Relaxed structures from a DFT study of Ag on Be's site in BeO (P63mc)

They can include metastable forms and reference structures, such as a clean host or a free molecule. Learned potentials proposed many of the starting structures, and made any amorphous part.

A periodic cell (1 Ag, 51 Be and 52 O atoms, charge +1), relaxed in HSE06 with forces of up to 0.19 eV/Å left:
104
Lattice="6.7271 6.991 0 -2.6908 9.3213 0 4.0363 2.3303 8.741" pbc="T T T"
Be 1.395 3.987 0.011
Be 5.304 6.122 0.012
Be -1.288 8.447 0.017
Be 3.922 8.543 0.016
Be 0.12 10.848 0.013
Be 5.338 10.992 0.018
O 2.694 6.226 1.649
O 2.703 10.874 1.649
O 4.032 13.215 1.65
O 1.351 3.892 1.654
O 4.031 3.873 1.688
O 0.003 6.207 1.651
O 5.372 6.208 1.655
O -1.345 8.531 1.657
O 1.335 8.547 1.651
O 4.024 8.55 1.657
O 6.727 8.545 1.734
O 0.01 10.867 1.655
O 5.377 10.89 1.658
Be 2.663 3.086 2.158
Be 1.347 5.452 2.187
Be 4.024 5.462 2.157
Be 5.335 7.749 2.21
Be 0.005 7.757 2.192
Be 2.676 7.776 2.191
Be -1.306 10.064 2.21
Be 1.359 10.089 2.188
Be 4.04 10.099 2.193
Be 6.722 10.151 2.209
Be 2.721 12.411 2.151
Be 5.383 12.443 2.191
Be 4.035 14.758 2.19
O 2.692 3.106 3.838
O 1.346 5.441 3.829
O 4.034 5.431 3.837
O 0 7.766 3.835
O 2.688 7.769 3.834
O 5.377 7.764 3.837
O 8.077 7.763 3.838
O 1.347 10.096 3.83
O 4.036 10.098 3.835
O 6.727 10.106 3.836
O 2.689 12.428 3.835
O 5.381 12.432 3.834
O 4.035 14.758 3.832
Be 4.036 3.88 3.974
Be 1.334 3.9 4.368
Be 2.673 6.225 4.365
Be 5.397 6.215 4.369
Be 1.341 8.543 4.369
Be 4.03 8.545 4.372
Be 6.728 8.547 4.369
Be 0.005 10.857 4.369
Be 2.689 10.855 4.365
Be 5.373 10.881 4.372
Be 4.05 13.214 4.366
Be 6.728 13.209 4.37
Be 5.383 15.525 4.373
O 2.681 6.232 5.998
O 5.397 6.222 6.002
O 4.038 8.536 6.015
O 9.407 8.527 6.002
O 1.335 8.554 6.015
O 6.734 8.552 6.012
O 2.69 10.856 5.999
O 5.371 10.879 6.015
O 8.056 10.886 6
O 4.053 13.206 6.001
O 6.739 13.21 6.016
O 5.377 15.523 6.018
O 4.035 3.883 6.545
Be 1.338 10.099 6.55
Be 4.035 5.603 6.576
Be 8.054 7.738 6.555
Be 2.673 7.797 6.554
Be 5.397 7.789 6.552
Be 9.272 10.018 6.575
Be 4.045 10.074 6.555
Be 6.7 10.105 6.553
Be 2.832 12.343 6.575
Be 5.415 12.428 6.553
Be 8.078 12.436 6.55
Be 4.038 14.75 6.553
Be 6.727 14.759 6.554
O 6.71 5.406 8.213
O 4.037 5.869 8.164
O 8.027 7.682 8.211
O 2.641 7.847 8.203
O 5.427 7.824 8.199
O 9.041 9.883 8.164
O 4.06 10.032 8.201
O 6.656 10.113 8.199
O 3.061 12.21 8.164
O 5.474 12.43 8.203
O 8.11 12.429 8.204
O 6.724 14.759 8.213
O 8.054 17.121 8.204
Ag 4.034 3.884 8.531
Be 4.048 8.53 8.737
Be 6.73 8.57 8.732
Be 5.359 10.869 8.737
Be 6.77 13.206 8.735
Be 5.365 15.494 8.739
Be 8.049 15.571 8.736

A periodic cell (1 Ag, 51 Be and 52 O atoms, net moment 1 μB), relaxed in HSE06:
104
Lattice="6.7271 6.991 0 -2.6908 9.3213 0 4.0363 2.3303 8.741" pbc="T T T"
O 1.344 3.884 1.65
O -0.003 6.208 1.644
O -1.347 8.542 1.642
O 1.336 8.545 1.644
O 4.029 8.544 1.644
O 0.001 10.867 1.65
O 5.384 10.884 1.644
O 4.027 3.87 1.654
O 2.694 6.217 1.651
O 5.364 6.211 1.651
O 2.701 10.878 1.651
O 4.023 13.213 1.651
O 6.722 8.543 1.9
Be 2.687 3.1 2.187
Be 1.345 5.444 2.178
Be 4.024 5.424 2.189
Be 5.333 7.744 2.237
Be 0 7.761 2.179
Be 2.68 7.77 2.179
Be -1.309 10.07 2.236
Be 1.353 10.093 2.177
Be 4.042 10.098 2.178
Be 6.723 10.146 2.237
Be 2.685 12.428 2.187
Be 5.376 12.438 2.178
Be 4.03 14.764 2.176
O 2.69 3.105 3.849
O 1.342 5.441 3.819
O 4.031 5.424 3.849
O -0.003 7.763 3.826
O 2.685 7.772 3.824
O 1.346 10.093 3.818
O 4.04 10.094 3.825
O 2.681 12.429 3.847
O 5.379 12.43 3.823
O 4.036 14.762 3.819
O 5.361 7.759 3.861
O 8.083 7.753 3.861
O 6.721 10.117 3.862
Be 1.337 3.898 4.367
Be 4.031 3.879 4.388
Be 2.678 6.222 4.353
Be 5.386 6.21 4.367
Be 1.338 8.543 4.36
Be 4.024 8.543 4.376
Be 6.725 8.546 4.377
Be 0.005 10.861 4.366
Be 2.69 10.86 4.351
Be 5.37 10.883 4.376
Be 4.042 13.211 4.351
Be 6.725 13.205 4.36
Be 5.381 15.523 4.375
O 2.669 6.239 5.983
O 5.406 6.226 5.992
O 1.332 8.55 6.006
O 4.033 8.536 6.017
O 9.408 8.516 5.991
O 6.731 8.552 6.018
O 2.689 10.842 5.982
O 5.365 10.879 6.016
O 8.045 10.892 5.993
O 4.063 13.21 5.981
O 6.733 13.209 6.006
O 5.378 15.519 6.014
O 4.033 3.882 6.128
Be 4.034 5.546 6.522
Be 9.321 10.044 6.524
Be 1.336 10.098 6.54
Be 2.783 12.37 6.517
Be 8.075 12.436 6.54
Be 4.035 14.747 6.543
Be 6.724 14.756 6.549
Be 8.059 7.743 6.552
Be 2.672 7.788 6.55
Be 5.392 7.779 6.554
Be 4.036 10.079 6.554
Be 6.705 10.105 6.553
Be 5.403 12.431 6.551
O 4.034 5.852 8.095
O 9.055 9.889 8.099
O 3.047 12.218 8.091
O 6.708 5.405 8.197
O 8.024 7.684 8.202
O 2.638 7.846 8.199
O 5.421 7.82 8.2
O 4.059 10.033 8.197
O 6.656 10.106 8.199
O 5.472 12.431 8.201
O 8.103 12.43 8.194
O 6.724 14.757 8.203
O 8.052 17.115 8.195
Ag 4.033 3.881 8.642
Be 5.408 6.295 8.727
Be 4.044 8.532 8.729
Be 9.336 8.476 8.729
Be 6.729 8.559 8.732
Be 2.744 10.806 8.724
Be 5.362 10.87 8.729
Be 7.982 10.859 8.725
Be 4.127 13.171 8.728
Be 6.766 13.208 8.736
Be 9.395 13.304 8.726
Be 5.36 15.496 8.737
Be 8.044 15.568 8.736

A periodic cell (1 Ag, 51 Be and 52 O atoms, charge -1), relaxed in HSE06:
104
Lattice="6.7271 6.991 0 -2.6908 9.3213 0 4.0363 2.3303 8.741" pbc="T T T"
Ag 0.009 1.553 0.058
O -0.001 6.211 1.647
O 2.694 6.219 1.65
O 1.339 8.545 1.647
O 1.34 3.885 1.654
O 4.028 3.871 1.651
O 5.368 6.218 1.656
O -1.343 8.548 1.651
O 4.035 8.543 1.653
O 0.001 10.863 1.655
O 2.705 10.876 1.651
O 5.389 10.884 1.654
O 4.027 13.217 1.65
O 6.724 8.545 2.119
Be 2.679 3.096 2.181
Be 1.346 5.439 2.174
Be 4.031 5.43 2.182
Be -0.003 7.766 2.178
Be 2.689 7.773 2.178
Be 1.351 10.096 2.175
Be 4.052 10.094 2.179
Be 2.688 12.429 2.182
Be 5.379 12.434 2.178
Be 4.032 14.775 2.174
Be 5.361 7.761 2.271
Be -1.332 10.086 2.271
Be 6.725 10.118 2.272
O 2.684 3.101 3.837
O 1.346 5.448 3.817
O 4.029 5.426 3.833
O 0.002 7.759 3.83
O 2.681 7.775 3.826
O 1.355 10.091 3.817
O 4.046 10.093 3.831
O 2.69 12.427 3.829
O 5.379 12.437 3.825
O 4.039 14.767 3.821
O 5.329 7.743 3.91
O 8.118 7.733 3.909
O 6.72 10.158 3.911
Be 6.726 8.547 4.344
Be 2.695 10.862 4.349
Be 4.041 13.216 4.348
Be 1.343 3.906 4.379
Be 4.03 3.877 4.38
Be 2.683 6.223 4.35
Be 5.379 6.204 4.378
Be 1.34 8.544 4.362
Be 4.02 8.541 4.394
Be 0.015 10.861 4.378
Be 5.371 10.893 4.394
Be 6.729 13.204 4.362
Be 5.39 15.52 4.39
O 4.037 3.883 6.03
O 2.668 6.237 5.974
O 5.412 6.218 5.994
O 1.335 8.545 6.009
O 4.029 8.54 6.033
O 9.424 8.519 5.993
O 6.734 8.554 6.019
O 2.688 10.841 5.973
O 5.361 10.885 6.033
O 8.055 10.902 5.995
O 4.064 13.216 5.972
O 6.731 13.209 6.009
O 5.384 15.517 6.027
Be 2.637 3.077 6.53
Be 4.036 5.503 6.523
Be 1.342 10.101 6.542
Be 2.749 12.393 6.513
Be 8.08 12.436 6.543
Be 4.035 14.746 6.547
Be 2.678 7.777 6.56
Be 5.395 7.772 6.555
Be 8.068 7.756 6.553
Be 4.029 10.09 6.566
Be 6.718 10.106 6.554
Be 5.391 12.436 6.56
Be 6.728 14.756 6.556
O 3.043 12.222 8.045
O 4.032 5.841 8.055
O 9.069 9.898 8.062
O 6.715 5.409 8.196
O 8.035 7.691 8.205
O 2.641 7.837 8.207
O 5.426 7.816 8.205
O 4.056 10.035 8.209
O 6.663 10.112 8.204
O 5.466 12.437 8.208
O 8.099 12.435 8.193
O 6.728 14.758 8.206
O 8.058 17.11 8.193
Be 5.385 6.267 8.718
Be 4.045 8.529 8.73
Be 9.356 8.513 8.721
Be 6.735 8.561 8.729
Be 2.733 10.843 8.718
Be 5.364 10.873 8.73
Be 8.022 10.855 8.718
Be 4.09 13.168 8.72
Be 6.766 13.206 8.737
Be 9.418 13.273 8.721
Be 5.36 15.501 8.736
Be 8.052 15.57 8.737

A periodic cell (1 Ag, 51 Be and 52 O atoms, charge -3), relaxed in HSE06 with forces of up to 0.12 eV/Å left:
104
Lattice="6.7271 6.991 0 -2.6908 9.3213 0 4.0363 2.3303 8.741" pbc="T T T"
Ag 0.109 1.492 0.003
Be 0.017 6.184 0.017
Be 1.316 8.554 -0.001
Be -0.204 10.865 0.017
Be 2.727 10.875 0.021
Be 4.023 13.251 0.007
O 1.355 3.891 1.688
O 4.036 3.876 1.663
O 0.012 6.189 1.678
O 2.701 6.218 1.669
O 5.367 6.21 1.673
O -1.31 8.483 1.687
O 1.348 8.534 1.672
O 4.032 8.542 1.663
O 0.08 10.88 1.708
O 2.733 10.875 1.678
O 5.395 10.886 1.66
O 4.03 13.216 1.663
Be -1.435 10.158 1.767
Be 2.689 3.079 2.204
Be 1.356 5.434 2.195
Be 4.037 5.427 2.189
Be 0.002 7.761 2.204
Be 2.687 7.774 2.191
Be 1.355 10.088 2.189
Be 4.069 10.089 2.191
Be 2.692 12.427 2.186
Be 5.386 12.434 2.188
Be 4.053 14.79 2.183
Be 5.347 7.751 2.285
Be 6.733 10.13 2.283
O 6.688 8.562 2.408
O 4.019 5.415 3.842
O 1.352 5.462 3.84
O 2.671 7.779 3.844
O 1.358 10.075 3.825
O 4.062 10.087 3.834
O 2.688 12.427 3.827
O 5.375 12.447 3.825
O 4.027 14.784 3.819
O 2.681 3.106 3.857
O 0.004 7.748 3.861
O 5.249 7.7 3.94
O 6.722 10.243 3.942
O 8.135 7.722 4.037
Be 6.756 8.527 4.049
Be 2.692 10.837 4.323
Be 4.051 13.243 4.323
Be 1.344 3.919 4.406
Be 4.019 3.873 4.379
Be 2.68 6.229 4.363
Be 5.368 6.2 4.399
Be 1.329 8.54 4.38
Be 4.012 8.54 4.433
Be -0.008 10.844 4.387
Be 5.372 10.906 4.426
Be 6.722 13.206 4.391
Be 5.389 15.551 4.404
O 2.664 10.798 5.905
O 4.081 13.263 5.904
O 4.038 3.887 6.011
O 2.66 6.24 5.98
O 5.405 6.216 6.009
O 1.327 8.536 6.027
O 9.439 8.537 6.022
O 8.056 10.912 6.017
O 6.722 13.203 6.034
O 4.015 8.547 6.065
O 6.716 8.564 6.093
O 5.347 10.891 6.056
O 5.388 15.512 6.062
Be 2.78 12.376 6.399
Be 2.64 3.083 6.539
Be 4.034 5.501 6.525
Be 8.052 7.777 6.54
Be 1.339 10.103 6.544
Be 2.678 7.78 6.583
Be 5.404 7.785 6.577
Be 4.008 10.128 6.629
Be 6.705 10.089 6.57
Be 5.337 12.43 6.635
Be 8.067 12.438 6.565
Be 6.717 14.749 6.58
Be 4.039 14.752 6.551
O 3.299 12.076 7.766
O 3.996 5.831 8.041
O 9.074 9.941 8.067
O 6.726 5.426 8.189
O 8.054 7.704 8.228
O 2.635 7.829 8.228
O 5.421 7.779 8.242
O 6.665 10.107 8.234
O 5.523 12.431 8.248
O 8.105 12.441 8.212
O 6.737 14.762 8.229
O 8.058 17.098 8.187
O 4.071 9.987 8.255
Be 5.364 6.193 8.739
Be 6.735 8.547 8.73
Be 9.394 8.555 8.729
Be 8.016 10.862 8.729
Be 2.67 10.98 8.724
Be 9.414 13.265 8.731
Be 5.362 15.504 8.738

A periodic cell (1 Ag, 51 Be and 52 O atoms, charge -2, net moment 1 μB), relaxed in HSE06 with forces of up to 0.12 eV/Å left:
104
Lattice="6.7271 6.991 0 -2.6908 9.3213 0 4.0363 2.3303 8.741" pbc="T T T"
Be 2.729 10.877 0.006
Be 4.02 13.238 0.004
Ag 0.029 1.543 0.125
O 1.356 3.905 1.673
O 4.031 3.869 1.658
O 0.005 6.207 1.658
O 2.699 6.223 1.658
O 5.359 6.201 1.671
O -1.328 8.522 1.668
O 1.34 8.543 1.657
O 4.018 8.546 1.665
O 0.032 10.865 1.673
O 2.715 10.878 1.662
O 5.382 10.904 1.668
O 4.027 13.22 1.659
Be 2.682 3.094 2.19
Be 1.354 5.446 2.186
Be 4.028 5.425 2.191
Be 0.004 7.759 2.191
Be 2.685 7.774 2.188
Be -1.332 10.088 2.224
Be 1.363 10.094 2.185
Be 4.06 10.094 2.189
Be 2.691 12.43 2.188
Be 5.38 12.443 2.189
Be 4.034 14.78 2.182
Be 5.348 7.755 2.256
Be 6.728 10.136 2.256
O 6.711 8.556 2.369
O 2.684 3.098 3.844
O 4.021 5.414 3.841
O 1.352 5.462 3.828
O 0.01 7.75 3.845
O 2.672 7.777 3.837
O 1.373 10.087 3.825
O 4.055 10.095 3.841
O 2.693 12.427 3.833
O 5.375 12.453 3.835
O 4.037 14.773 3.826
O 5.266 7.708 3.927
O 8.174 7.701 3.914
O 6.721 10.232 3.928
Be 6.727 8.549 4.121
Be 1.345 3.92 4.391
Be 4.027 3.872 4.385
Be 2.683 6.227 4.359
Be 5.369 6.199 4.389
Be 1.341 8.541 4.374
Be 4.012 8.538 4.412
Be 0.025 10.852 4.383
Be 2.704 10.858 4.354
Be 5.374 10.908 4.411
Be 4.042 13.227 4.352
Be 6.731 13.205 4.376
Be 5.4 15.52 4.399
O 4.04 3.882 6.025
O 2.666 6.24 5.976
O 5.417 6.212 5.999
O 1.337 8.542 6.019
O 4.025 8.544 6.049
O 6.736 8.556 6.019
O 2.687 10.834 5.967
O 5.356 10.892 6.049
O 8.061 10.912 6.001
O 4.069 13.226 5.966
O 6.73 13.209 6.022
O 5.39 15.516 6.037
O 6.744 17.841 5.995
Be 2.643 3.079 6.532
Be 4.04 5.499 6.526
Be 8.06 7.771 6.545
Be 1.343 10.101 6.549
Be 6.723 10.092 6.549
Be 2.751 12.393 6.505
Be 2.684 7.774 6.577
Be 5.412 7.778 6.55
Be 4.027 10.095 6.586
Be 5.384 12.437 6.581
Be 8.081 12.437 6.553
Be 4.04 14.75 6.553
Be 6.728 14.758 6.567
O 4.028 5.86 8.034
O 9.055 9.895 8.041
O 3.089 12.198 7.998
O 6.73 5.417 8.197
O 8.043 7.696 8.211
O 2.64 7.833 8.22
O 5.43 7.809 8.214
O 4.055 10.028 8.225
O 6.663 10.115 8.212
O 5.471 12.443 8.225
O 8.093 12.442 8.199
O 6.732 14.76 8.216
O 8.06 17.097 8.194
Be 5.379 6.237 8.728
Be 4.051 8.523 8.735
Be 9.378 8.535 8.729
Be 6.739 8.56 8.727
Be 2.714 10.867 8.73
Be 5.364 10.875 8.734
Be 8.04 10.86 8.725
Be 4.058 13.179 8.734
Be 9.425 13.251 8.733
Be 5.366 15.51 8.738

A periodic cell (1 Ag, 51 Be and 52 O atoms, charge +3), relaxed in HSE06 with forces of up to 0.14 eV/Å left:
104
Lattice="6.7271 6.991 0 -2.6908 9.3213 0 4.0363 2.3303 8.741" pbc="T T T"
Be -0.016 6.204 0.025
Be 2.676 6.228 0.023
Be 1.319 8.552 0.02
Be 2.726 10.897 0.01
Be 1.359 13.185 0.021
Be 4.013 13.234 0.01
Be 1.461 3.937 0.074
Be 5.305 6.116 0.056
Be -1.302 8.436 0.061
Be 3.847 8.583 0.064
Be 0.194 10.887 0.061
Be 5.28 10.967 0.065
O 4.037 13.222 1.647
O 1.348 3.882 1.665
O 4.031 3.885 1.695
O -0.004 6.215 1.653
O 2.676 6.221 1.651
O 5.361 6.217 1.658
O -1.346 8.542 1.661
O 6.724 8.523 1.712
O 1.33 8.554 1.658
O 4.003 8.555 1.67
O 0.02 10.878 1.67
O 2.702 10.884 1.656
O 5.373 10.883 1.662
Be 2.669 3.089 2.188
Be 1.332 5.458 2.207
Be 4.01 5.468 2.173
Be 5.3 7.746 2.229
Be 0.008 7.763 2.213
Be 2.655 7.776 2.213
Be -1.282 10.062 2.231
Be 1.367 10.093 2.212
Be 4.024 10.106 2.219
Be 6.712 10.162 2.226
Be 2.728 12.416 2.163
Be 5.382 12.45 2.207
Be 4.034 14.761 2.206
O 1.338 5.444 3.833
O 4.028 5.44 3.844
O -0.004 7.775 3.844
O 2.678 7.769 3.845
O 5.371 7.769 3.837
O 8.07 7.774 3.84
O 1.343 10.104 3.846
O 4.029 10.103 3.845
O 6.718 10.099 3.832
O 2.693 12.435 3.841
O 5.381 12.436 3.836
O 4.034 14.767 3.833
O 2.686 3.112 3.851
Be 4.037 3.884 3.938
Be 1.319 3.907 4.36
Be 2.662 6.228 4.361
Be 5.397 6.217 4.358
Be 1.335 8.55 4.378
Be 6.719 8.549 4.372
Be 4.019 8.552 4.371
Be 0.001 10.862 4.368
Be 2.686 10.864 4.364
Be 5.365 10.887 4.372
Be 4.057 13.223 4.356
Be 6.722 13.218 4.373
Be 5.383 15.533 4.374
O 2.682 6.221 6.011
O 5.387 6.211 6.007
O 4.028 8.54 6.018
O 6.713 8.548 6.021
O 9.393 8.541 6.017
O 1.336 8.567 6.034
O 2.689 10.872 6.014
O 5.362 10.886 6.018
O 8.03 10.892 5.997
O 4.064 13.222 5.999
O 6.738 13.223 6.022
O 5.375 15.538 6.024
O 4.028 3.852 6.523
Be 4.032 5.566 6.485
Be 8.04 7.748 6.538
Be 2.672 7.796 6.537
Be 5.373 7.78 6.52
Be 9.237 10.032 6.513
Be 1.334 10.11 6.542
Be 4.04 10.082 6.535
Be 6.674 10.101 6.538
Be 2.859 12.358 6.516
Be 5.424 12.436 6.545
Be 8.058 12.443 6.541
Be 4.053 14.76 6.54
Be 6.726 14.771 6.552
O 6.737 5.428 8.222
O 4.048 5.733 8.19
O 8.018 7.742 8.213
O 2.669 7.805 8.205
O 5.346 7.757 8.195
O 9.008 9.982 8.179
O 4.032 10.073 8.2
O 6.628 10.076 8.202
O 3.085 12.308 8.177
O 5.481 12.43 8.21
O 8.095 12.429 8.211
O 6.731 14.781 8.222
O 8.052 17.162 8.217
Ag 4.03 3.774 8.503

A periodic cell (1 Ag, 51 Be and 52 O atoms, charge +3, net moment 2 μB), relaxed in HSE06 with forces of up to 0.10 eV/Å left:
104
Lattice="6.7271 6.991 0 -2.6908 9.3213 0 4.0363 2.3303 8.741" pbc="T T T"
Be -0.001 6.209 0.018
Be 2.69 6.231 0.014
Be 1.325 8.544 0.019
Be 2.713 10.89 0.011
Be 1.34 13.174 0.014
Be 4.007 13.221 0.008
Be 1.452 3.99 0.063
Be 5.321 6.072 0.055
Be -1.32 8.395 0.064
Be 3.884 8.597 0.067
Be 0.15 10.9 0.059
Be 5.28 11.006 0.062
O 2.684 6.226 1.65
O 4.029 13.216 1.649
O 1.345 3.894 1.664
O 4.025 3.882 1.697
O -0.004 6.216 1.653
O 5.369 6.213 1.659
O -1.353 8.534 1.662
O 1.336 8.547 1.653
O 6.719 8.549 1.742
O 4.021 8.554 1.664
O 0.002 10.873 1.662
O 2.696 10.875 1.651
O 5.372 10.892 1.663
Be 2.658 3.09 2.183
Be 1.337 5.466 2.205
Be 4.013 5.47 2.172
Be 5.31 7.741 2.239
Be 0.007 7.759 2.212
Be 2.665 7.775 2.21
Be -1.291 10.053 2.236
Be 1.36 10.086 2.202
Be 4.03 10.106 2.216
Be 6.714 10.179 2.238
Be 2.722 12.411 2.161
Be 5.379 12.455 2.209
Be 4.031 14.753 2.212
O 2.686 3.108 3.847
O 1.339 5.445 3.834
O 4.029 5.44 3.842
O -0.005 7.77 3.844
O 2.683 7.772 3.84
O 5.373 7.767 3.842
O 8.068 7.766 3.841
O 1.341 10.098 3.833
O 4.032 10.101 3.841
O 6.722 10.107 3.842
O 2.688 12.429 3.84
O 5.378 12.434 3.841
O 4.032 14.762 3.837
Be 4.035 3.886 3.92
Be 1.327 3.908 4.363
Be 2.664 6.231 4.36
Be 5.397 6.218 4.364
Be 1.335 8.545 4.374
Be 6.722 8.549 4.376
Be 4.022 8.55 4.376
Be 0.001 10.854 4.362
Be 2.683 10.854 4.356
Be 5.366 10.885 4.376
Be 4.05 13.218 4.357
Be 6.721 13.214 4.375
Be 5.38 15.526 4.38
O 2.677 6.231 6.005
O 5.392 6.223 6.006
O 4.031 8.542 6.021
O 9.404 8.534 6.004
O 1.33 8.558 6.026
O 6.728 8.552 6.019
O 2.681 10.865 6.001
O 5.369 10.879 6.022
O 8.055 10.888 6.004
O 4.042 13.21 6.005
O 6.73 13.211 6.028
O 5.371 15.529 6.029
Be 4.032 5.6 6.496
Be 8.049 7.742 6.542
Be 2.669 7.803 6.538
Be 5.386 7.794 6.532
Be 9.275 10.024 6.495
Be 1.333 10.095 6.541
Be 4.04 10.081 6.535
Be 6.696 10.102 6.533
Be 2.816 12.352 6.493
Be 5.407 12.429 6.538
Be 8.065 12.443 6.539
Be 4.041 14.758 6.542
O 4.027 3.89 6.558
Be 6.721 14.762 6.552
O 6.706 5.415 8.226
O 4.042 5.845 8.171
O 8.03 7.717 8.219
O 2.662 7.828 8.205
O 5.389 7.802 8.2
O 9.059 9.907 8.171
O 4.047 10.072 8.203
O 6.686 10.094 8.2
O 3.026 12.23 8.17
O 5.433 12.423 8.206
O 8.103 12.426 8.215
O 6.717 14.762 8.223
O 8.052 17.121 8.216
Ag 4.025 3.895 8.547

A periodic cell (1 Ag, 51 Be and 52 O atoms, charge +1, net moment 2 μB), relaxed in HSE06:
104
Lattice="6.7271 6.991 0 -2.6908 9.3213 0 4.0363 2.3303 8.741" pbc="T T T"
Be 1.418 3.942 0.018
Be 5.29 6.14 0.003
Be -1.276 8.471 0
Be 3.897 8.549 0.005
Be 0.146 10.868 0.009
Be 2.733 10.891 0
Be 5.327 10.954 0.013
Be 1.344 13.18 0.001
O 0.001 6.213 1.644
O 2.69 6.215 1.649
O 5.366 6.219 1.646
O 1.338 8.549 1.647
O 4.022 8.548 1.648
O -1.342 8.553 1.639
O 5.386 10.881 1.644
O 4.033 13.22 1.645
O 1.351 3.881 1.651
O 4.035 3.879 1.655
O 0.015 10.875 1.655
O 2.706 10.884 1.653
O 6.725 8.544 1.861
Be 2.699 3.104 2.195
Be 1.345 5.448 2.183
Be 4.023 5.428 2.19
Be 5.321 7.747 2.238
Be 0.007 7.764 2.185
Be 2.675 7.769 2.186
Be -1.29 10.074 2.238
Be 1.364 10.096 2.187
Be 4.038 10.101 2.189
Be 6.726 10.153 2.233
Be 2.695 12.434 2.186
Be 5.382 12.444 2.182
Be 4.035 14.768 2.178
O 1.345 5.443 3.82
O 0.001 7.769 3.827
O 2.686 7.771 3.828
O 1.35 10.097 3.827
O 4.041 10.096 3.828
O 6.723 10.113 3.85
O 2.688 12.434 3.847
O 5.386 12.432 3.82
O 4.04 14.767 3.817
O 2.695 3.109 3.852
O 4.035 5.426 3.851
O 5.366 7.762 3.854
O 8.084 7.761 3.854
Be 4.053 13.216 4.343
Be 1.336 3.901 4.359
Be 4.038 3.877 4.357
Be 2.68 6.224 4.351
Be 5.392 6.211 4.36
Be 1.342 8.547 4.363
Be 4.025 8.546 4.373
Be 6.726 8.548 4.375
Be 0.008 10.865 4.365
Be 2.695 10.864 4.351
Be 5.372 10.886 4.371
Be 6.73 13.211 4.359
Be 5.386 15.527 4.371
O 2.682 6.23 5.994
O 5.401 6.218 5.998
O 4.036 8.537 6.015
O 6.726 8.549 6.017
O 9.406 8.526 5.999
O 1.342 8.556 6.014
O 2.696 10.855 5.991
O 5.368 10.883 6.013
O 8.038 10.895 5.987
O 4.075 13.218 5.977
O 6.742 13.216 6.007
O 5.383 15.528 6.014
O 4.036 3.872 6.138
Be 4.038 5.511 6.467
Be 8.056 7.746 6.544
Be 2.679 7.787 6.541
Be 5.388 7.775 6.542
Be 1.341 10.105 6.537
Be 4.042 10.082 6.543
Be 6.696 10.103 6.546
Be 9.304 10.052 6.492
Be 2.807 12.381 6.486
Be 5.416 12.435 6.545
Be 8.072 12.438 6.537
Be 4.05 14.753 6.539
Be 6.732 14.764 6.547
O 4.043 5.728 8.124
O 9.031 9.938 8.107
O 3.08 12.27 8.102
O 6.73 5.415 8.201
O 8.025 7.707 8.2
O 2.666 7.809 8.199
O 5.392 7.777 8.198
O 4.054 10.044 8.194
O 6.641 10.093 8.197
O 5.485 12.433 8.201
O 8.099 12.429 8.198
O 6.737 14.77 8.204
O 8.06 17.141 8.2
Ag 4.037 3.78 8.587
Be 4.043 8.531 8.739
Be 6.713 8.551 8.737
Be 5.362 10.875 8.737
Be 8.059 15.566 8.738

A periodic cell (1 Ag, 51 Be and 52 O atoms, charge +2, net moment 3 μB), relaxed in HSE06 with forces of up to 0.15 eV/Å left:
104
Lattice="6.7271 6.991 0 -2.6908 9.3213 0 4.0363 2.3303 8.741" pbc="T T T"
Be 1.435 3.979 0.034
Be 5.324 6.089 0.033
Be 0.006 6.209 0.006
Be 2.692 6.225 0.009
Be -1.307 8.42 0.031
Be 1.334 8.539 0.006
Be 3.907 8.572 0.03
Be 0.134 10.889 0.034
Be 2.713 10.888 0.008
Be 5.305 10.987 0.029
Be 1.344 13.18 0.008
Be 4.013 13.218 0.008
O -0.001 6.215 1.647
O -1.346 8.545 1.648
O 1.343 8.544 1.647
O 4.036 8.546 1.648
O 5.386 10.881 1.648
O 1.347 3.883 1.655
O 4.031 3.876 1.658
O 2.693 6.215 1.654
O 5.371 6.214 1.655
O 0.002 10.871 1.655
O 2.7 10.877 1.651
O 4.029 13.213 1.652
O 6.726 8.546 1.884
Be 2.695 3.106 2.203
Be 4.02 5.425 2.197
Be 1.344 5.455 2.192
Be 0.011 7.759 2.196
Be 2.676 7.766 2.194
Be 1.364 10.088 2.192
Be 4.037 10.103 2.2
Be 2.692 12.428 2.191
Be 5.38 12.448 2.193
Be 4.034 14.756 2.197
Be 5.313 7.733 2.258
Be -1.283 10.057 2.257
Be 6.725 10.175 2.258
O 1.344 5.443 3.825
O 0 7.766 3.833
O 2.687 7.773 3.829
O 1.347 10.093 3.825
O 4.041 10.096 3.831
O 5.383 12.43 3.828
O 4.04 14.762 3.828
O 2.693 3.108 3.857
O 4.034 5.428 3.854
O 5.367 7.762 3.86
O 8.083 7.757 3.861
O 6.724 10.115 3.861
O 2.685 12.43 3.852
Be 4.037 3.881 4.329
Be 2.676 6.228 4.349
Be 2.692 10.857 4.347
Be 4.051 13.212 4.346
Be 1.337 3.904 4.363
Be 5.395 6.211 4.362
Be 1.34 8.543 4.365
Be 4.024 8.547 4.378
Be 6.727 8.547 4.382
Be 0.01 10.858 4.363
Be 5.369 10.886 4.378
Be 6.727 13.209 4.365
Be 5.387 15.52 4.38
O 2.676 6.234 5.993
O 5.403 6.223 5.998
O 4.035 8.54 6.021
O 6.73 8.55 6.02
O 9.411 8.524 5.999
O 1.337 8.552 6.017
O 2.69 10.852 5.992
O 5.371 10.879 6.021
O 8.053 10.889 5.999
O 4.059 13.21 5.992
O 6.735 13.209 6.017
O 5.379 15.524 6.023
O 4.035 3.885 6.152
Be 2.609 3.062 6.44
Be 4.036 5.532 6.438
Be 2.77 12.381 6.434
Be 8.058 7.744 6.54
Be 2.676 7.792 6.538
Be 5.39 7.784 6.537
Be 1.34 10.092 6.535
Be 4.042 10.082 6.538
Be 6.705 10.101 6.537
Be 5.407 12.43 6.538
Be 8.07 12.44 6.534
Be 4.045 14.753 6.538
Be 6.728 14.758 6.55
O 4.042 5.793 8.109
O 9.108 9.922 8.109
O 2.992 12.255 8.108
O 6.712 5.415 8.21
O 8.038 7.722 8.205
O 2.665 7.819 8.202
O 5.398 7.798 8.2
O 4.051 10.067 8.198
O 6.689 10.095 8.199
O 5.436 12.425 8.204
O 8.101 12.424 8.207
O 6.727 14.759 8.211
O 8.06 17.115 8.208
Ag 4.037 3.883 8.631

The host's own cell (BeO), relaxed in DD-RSH-CAM with the lattice held:
{"group": "P6_3mc", "cell": {"a": 2.691, "c": 4.371}, "sites": [["Be", "2b", "1/3", "2/3", 0], ["O", "2b", "1/3", "2/3", 0.378]]}
